- Sr3NbO6 (P21/c): DFT-r2SCAN elongation ratio of the Wulff shape 1.14, flatness of the Wulff construction 1.01, Wulff area fraction of the main facet family 25 %, ⟨γ⟩_Wulff 0.552 J/m^2, energy of formation of a 5 nm nanocrystal -2.839 eV atom⁻¹
- Ba4Nb6O19 (I23), (211) surface: HSE06, as a correction to r²SCAN+rVV10 (remark: from the mean of two faces 1.6 eV apart; the crystal distorts in a learned potential) ionisation potential at the HSE06 level 7.01 eV, HSE06 electron affinity 4.47 eV
- HgBeTe2 (I-42d): r²SCAN+rVV10 mass per unit volume 6.97 g cm⁻³, decomposition energy (negative if stable) 13 meV atom⁻¹, cohesive energy (E_coh) 2.71 eV atom⁻¹
- La2RhAl4Ge2 (I4/mmm), spin-paired calculation: DFT-r2SCAN modulus of elasticity in shear 58.2 GPa, modulus of elasticity 143 GPa
- Ag3SbSe4 (I-42m): HSE06+D3 calculated energy gap 0.64 eV
- RbBa7Sr8O16 (C2/m): r²SCAN0 volume per atom 18.9 Å3/atom
- CoW7(P2O7)8 (P-1): r²SCAN+U ΔEf -2.31 eV atom⁻¹
- kyanite (Al2SiO5), Ga interstitial (Ga_{i}): r²SCAN, against HSE06's band edges donor level below the CBM 1.63 eV, acceptor CTL w.r.t. VBM 6.07 eV, deepest defect energy level (above the VBM or below the CBM, whichever is closer) 3.06 eV
- beta-Nb2N (P-31m), no spin: DFT-r2SCAN volume per atom 13.5 Å3/atom
- Al2SiTe (I-42d): DFT-r2SCAN ΔEf -0.20 eV atom⁻¹
- (2 1 0)-oriented ZrIrZn surface (Pnma), slab: large: RPBE RPBE ΔE_ads(*H) -0.426 eV
- Sc3Zr5N8 (R-3m): DFT-r2SCAN elongation ratio of the Wulff shape 1, flatness of the Wulff construction 1, Wulff area fraction of the main facet family 100 %, ⟨γ⟩_Wulff 1.518 J/m^2, energy of formation of a 5 nm nanocrystal -1.894 eV atom⁻¹
- MgTiGa2 (P4/mmm): DFT-r2SCAN ΔEf -0.29 eV atom⁻¹
- Mn3Pt (P63/mmc): DFT-r2SCAN volume per atom 14.6 Å3/atom [measured: Mn3Pt (Pm-3m): volume = 14.08 Å³/atom (diffraction)]
- Li16Fe8CrB7O32 (C2): DFT-HSE06 (remark: the magnetic order is undecided) highest magnetic moment on any atom 3.80 μB, magnetization 0.13 T
- cubic SrTiO3 (Pm-3m): the study of doping limits (r²SCAN, against HSE06's band edges) Fermi-level limit for hole doping, measured upward from the top of the valence band 1.09 eV